{"formula": "NaLiCdTiO4", "sg": "I-4, tetragonal", "xc": "r²SCAN", "calculated smallest direct gap [eV]": 4.159}
{"formula": "C54 TiSi2", "sg": "Fddd", "case": "+2.4% uniaxial strain along [100], other dimensions held", "xc": "r²SCAN", "remark": "without LO-TO splitting", "highest phonon wavenumber at q = 0 (without LO–TO splitting) [cm^-1]": 424}
{"formula": "Tl3H2F", "sg": "Immm, orthorhombic", "case": "at 1.5 GPa", "xc": "MACE-MPA-0 (machine-learned potential)", "minimum optical phonon frequency ω_min at the Γ point (imaginary modes negative) [cm^-1]": -525.8}
{"formula": "NaBeAs", "sg": "P-6m2", "xc": "PBEsol+D3(BJ)", "V/N [Å³/atom]": 17.9, "experimental value": "NaBeAs (P63/mmc): volume 18.85 Å³/atom (diffraction)"}
{"formula": "Al5N2P3", "sg": "R3m, rhombohedral", "case": "on the lattice of Al5N2As3", "xc": "r²SCAN", "remark": "doubtful: the gap is so narrow that the bands may be crossed or inverted", "calculated bandgap energy [eV]": 0.11}
{"formula": "KNaPbHgCl6", "sg": "R3, rhombohedral", "xc": "PBEsol", "calculated bandgap energy [eV]": 2.03}
{"formula": "Nb2Ga3Pd3", "sg": "C222, orthorhombic", "xc": "MACE-MPA-0 (machine-learned potential)", "remark": "doubtful: it relaxed to a cell whose proportions differ from the given one's by over 8%", "highest phonon frequency at q = 0 for the cell used in the calculation [cm^-1]": 189.0, "energy of mixing ΔE_mix (reference states: NbPd3 and NbGa3, both in space group I4/mmm) [meV/atom]": 27.09}
{"formula": "LiPd2H", "sg": "Fd-3m, cubic", "xc": "rSCAN", "remark": "doubtful: it includes the strain energy of another functional's geometry", "formation enthalpy [eV per atom]": -0.14}